Simulation summary

r2SCAN run on Y2AlSn2 intermetallic (Immm, no. 71) finished: density of states within about 0.4 eV of the Fermi level = 0.488 states/eV per atom
PBEsol run on SrPt2GeSi (P4/nmm) finished: formation energy = -0.88 eV per atom
SCAN run on fluorite-type PtAl2 (remark: doubtful: it includes the strain energy of another functional's geometry) finished: formation energy = -1.17 eV per atom [observed: formation enthalpy = -252 kJ/mol (quoted from the de Boer and Pretorius compilations)]
HSE06+D3 run on Te2Se, freestanding sheet, two layers, parallel, Te over Te (remark: doubtful: a label or description may not fit the structure that was computed) finished: height between the outermost atoms = 9.819 Å, spacing of the two layers' centres = 6.405 Å